Computed values

Sc2CaS4 [Fd-3m, cubic] by r2SCAN => volume 23.9 Å³/atom [experiment: Sc2CaS4 (Pnma): volume = 20.63 Å³/atom (diffraction)]